DFT results

compound; symmetry; system; functional; remark; result; experiment
SrCaZrTiO6; P4/n; -2.4% uniaxial deformation along [110]; rigid-ion Morse (force field); -; volume 12.5 Å³/atom; -
aluminum nitride; F-43m; -; B3LYP; -; calculated band gap 5.27 eV; band gap 5.34 eV (zincblende)
1T-hafnium diselenide; P-3m1; -1.5% (0001) biaxial strain; PET-OMat-S+D3(BJ) (machine-learned potential); -; lowest optical phonon at the zone centre (negative if imaginary) 88.55 cm⁻¹; -
SrZrB4C4; P4/m; -; DFT-r2SCAN; -; density of states within about 0.2 eV of the Fermi level 0.091 states/eV per atom; -
NbWMo2Se8; Pmm2; +3% biaxial strain in the (010) plane, other dimensions held; rev-vdW-DF2; -; calculated band gap 0.00 eV; -
IGZO; R3m; +1% uniaxial deformation along [11-20]; DFT-PBEsol; -; "lattice constant a 3.316 Å; lattice constant c 25.73 Å; density 6.340 g/cm³; mean distance to the nearest neighbour 1.984 Å; shortest distance from Ga to its first shell of neighbours 1.918 Å; longest distance from Ga to its first shell of neighbours 1.972 Å"; InGaZnO4 (R-3m): density 6.1 g/cm³ (single crystal, epitaxial film, X-ray reflectivity)
In2YAlN4; P3m1; +1.5% (0001) biaxial strain; DFT-PBE; -; "energy relative to the unstrained cell 4.133 meV/atom; mean in-plane stress, positive in tension 3.009 GPa"; -
Al2NP; P-6m2; -; PBE+D3(BJ); -; volume 19.2 Å³/atom; -
PtNi5; P2/m; +1.5% uniaxial deformation along [010]; optB88-vdW; -; "density of states within about 0.2 eV of the Fermi level 1.679 states/eV per atom; spin polarisation near the Fermi level -74.81 %; largest spin moment on one atom 0.696 μB"; -
cubic vanadium monocarbide; -; -; DFT (LDA); -; formation energy -0.53 eV/atom; formation enthalpy -105.1 kJ/mol (B1, 298 K)
Ba2VNbO6; P4/mmm; -; DFT (LDA); -; net magnetic moment 0.00 μB/atom; -
GeSiC2; P3m1; +2% biaxial strain in the (0001) plane; GW (G0W0 from PBEsol); -; calculated smallest direct gap 3.881 eV; -
Li4NbAu3O8; C2/m; -; PBE+U; -; calculated band gap 0.00 eV; -
Ba2ZrPbO6; Fm-3m; -; DFT-r2SCAN; -; "lattice constant a 8.489 Å; density 7.264 g/cm³; mean distance to the nearest neighbour 2.275 Å; shortest distance from Ba to its first shell of neighbours 3.002 Å; longest distance from Ba to its first shell of neighbours 3.002 Å"; -
Sc2InAlN4; Cmmm; uniaxially strained by +2% along [100], zero transverse strain; DFT-PBEsol; -; calculated band gap 0.81 eV; -
Fe3Ni2In8; I-42m; -; DFT-PBE; -; largest spin moment on one atom 2.570 μB; -
HfGeSi4N8; R3m; -; DFT (LDA); -; mean electron effective mass 0.37 m_e; -
B2 RuAl; Pm-3m; -; SCAN; -; volume 13.0 Å³/atom; volume 13.39 Å³/atom (diffraction)
Hg3SeTe2; P3m1; -2.4% uniaxial strain along [0001]; DFT-PBEsol; -; volume 32.3 Å³/atom; -
Sc3AlN4; R-3m; -; B3LYP+D3(BJ)-ATM; -; calculated smallest direct gap 3.076 eV; -
MgCd2PAs; P3m1; -; DFT (LDA); -; "shear modulus (Hill average) 25.73 GPa; Young's modulus (Hill average) 68.71 GPa; elastic constant C11 110.6 GPa; elastic constant C12 65.01 GPa; elastic constant C13 41.20 GPa; elastic constant C33 112.1 GPa"; -
HfTiGe2; Pmma; +1% (001) biaxial strain; PET-OMAD-S (machine-learned potential); -; "energy relative to the unstrained cell 2.354 meV/atom; mean in-plane stress, positive in tension 2.224 GPa"; -
Zr5C2N3; R-3m; in the unit cell of Nb5C2N3; DFT-PBE; doubtful; density of states within about 0.2 eV of the Fermi level 0.227 states/eV per atom; -
WMoTe4; P21/m; -; LAK; doubtful: it includes the strain energy of another functional's geometry; formation energy -0.05 eV/atom; -
La2NiO4; Fmmm; +3% shear strain between [110] and [001]; DFT-r2SCAN; -; net magnetic moment 0.00 μB/atom; -
WMo2Si6; C222; +1.6% uniaxial deformation along [010]; DFT-PBEsol; -; "energy relative to the unstrained cell 3.875 meV/atom; uniaxial stress, positive in tension 5.831 GPa"; -
Pd6Ge2Si; P-6; +1% (0001) biaxial strain; revPBE; -; density of states within about 0.2 eV of the Fermi level 0.218 states/eV per atom; -
Ga2AlAs3; Imm2; +3% uniaxial deformation along [010]; revPBE; -; "energy relative to the unstrained cell 6.965 meV/atom; uniaxial stress, positive in tension 2.812 GPa"; -
t-zirconium oxide; -; +1% uniaxial deformation along [001]; HSE06@PBE; -; calculated smallest direct gap 6.225 eV; ZrO2 (tetragonal, P42/nmc): smallest direct gap 5.87 eV (film, nanostructure, 5 nm layers in Al2O3 nanolaminate, Al2O3 absorption subtracted, optical transmission and reflection)
Hg2SSe; P4/mmm; -; DFT-PBEsol; -; "density of states within about 0.2 eV of the Fermi level 0.469 states/eV per atom; mean Fermi velocity 6.007 10⁵ m/s"; -
BiSb3Se4Te2; Pm; +1.6% (001) biaxial strain; HSE06@PBE; -; calculated smallest direct gap 0.565 eV; -
TaV2MoO6; R3; uniaxially strained by +1% along [0001], zero transverse strain; CHGNet 0.3.0 (machine-learned potential); doubtful: it relaxed to a cell whose proportions differ from the given one's by over 8%; "energy relative to the unstrained cell 0.449 meV/atom; uniaxial stress, positive in tension 1.224 GPa"; -